DFT results

## Cd3ZnTe4 (space group I-42m)
HSE06+D3 results
formation energy: -0.5 eV per atom

## orthorhombic SrCu₃Ga₂ (space group Cmcm, No. 63)
r²SCAN results
bulk modulus: 77 GPa

## orthorhombic NbCoB₃ (space group Cmcm, No. 63)
GGA-PBEsol results
density: 7.16 g/cm³
energy above competing phases: 8 meV/atom
states at Fermi level: 0.27 per eV per atom

## α-Nb₂C (space group Pnma, No. 62)
r²SCAN results
bulk modulus: 238 GPa

## orthorhombic NaCuSe₂(221) surface (space group Cccm, No. 66)
r²SCAN results
surface energy: 0.3 J/m²

## orthorhombic Ti₂ZnN(010) surface (space group Cmcm, No. 63)
r²SCAN results
surface energy: 1.8 J/m²

## orthorhombic PCl₂F (space group Pnma, No. 62)
r²SCAN+rVV10 results
bulk modulus: 8 GPa

## TlSe-type In₀.₅Ga₀.₅Te (space group I4/mcm, No. 140)
r²SCAN+rVV10 results
shear modulus: 17 GPa
Young's modulus: 41 GPa

## orthorhombic Al₂O₃ (space group Pbcn, No. 60)
r²SCAN results
net magnetic moment: 0.0 μB per atom

## ZnCN2 (space group I-42d)
r²SCAN results
volume: 13 Å³ per atom
experimental value: volume 13.16 Å³/atom (293 K, diffraction)

## spinel ZnGa₂O₄ (space group Fd-3m, No. 227)
r²SCAN results
formation energy: -2.0 eV per atom

## hexagonal Ti₅MoN₆ (space group P6₃/mmc, No. 194), double counting: following, bands: r2scan, kelvin: 600
r²SCAN+DMFT at 600 K, paramagnetic results
paramagnet's gap by DMFT: 0.0 eV
mass enhancement by DMFT: 1.19
electronic heat capacity coefficient γ by DMFT, per formula unit: 16.7 mJ/(mol K²)
lasting local moment by DMFT: 0.17 μB
instantaneous local moment by DMFT: 1.632 μB

## tetragonal Ba₂NbO₄(001) surface (space group I4/mmm, No. 139)
r²SCAN results
work function: 2.3 eV

## orthorhombic SrLaPd (space group Pnma, No. 62)
r²SCAN+rVV10 results
volume: 31 Å³ per atom

## triclinic Li₂Ca₂P₆O₁₈·8H₂O (space group P-1, No. 2)
r²SCAN+rVV10 results
volume: 10 Å³ per atom

## orthorhombic Rb₂PtTe₂ (space group Immm, No. 71)
r²SCAN+rVV10 results
net magnetic moment: 0.0 μB per atom

## Sn4Te3Se (space group P2/c)
r²SCAN+rVV10 results
shear modulus: 28 GPa
Young's modulus: 69 GPa

## stishovite (SiO₂), (110)-oriented surface
r²SCAN results
surface energy: 1.4 J/m²
experimental value: SiO2 (phase not stated): mean surface energy 0.307 J/m² (silica)

## orthorhombic ZrBe₃ (space group Pmmn, No. 59)
r²SCAN results
density: 4.06 g/cm³
energy above competing phases: 42 meV/atom
cohesive energy: 4.46 eV/atom
states at Fermi level: 0.52 per eV per atom

## orthorhombic Ti₅ON₄ (space group Immm, No. 71)
r²SCAN+DMFT at 600 K with a fixed double counting results
magnetic ions' share of the states at the poorer edge of the gap by DMFT, taken as 0 if there is no gap or a wide band sets it: 0.00 %

## LaCu3Fe4O12 (space group Im-3)
r²SCAN+U results
formation energy: -1.6 eV per atom

## triclinic Gd₃CuO₆(110) surface (space group P-1, No. 2)
r²SCAN results
surface energy: 1.1 J/m²

## cubic ordered Sn₀.₁₂₅Ge₀.₈₇₅Te (space group Fm-3m, No. 225)
r²SCAN+rVV10 results
net magnetic moment: 0.0 μB per atom

## orthorhombic HoFe₅Al₇ (space group Imm2, No. 44)
r²SCAN results
bulk modulus: 122 GPa